praseodymium iron garnet (Pr3Fe5O12): theory against experiment

### Volume
| source | value | notes |
|---|---|---|
| r2SCAN+U | 12.81 Å³/atom | calculated |
| measured | 12.59 Å³/atom | 298 K, diffraction |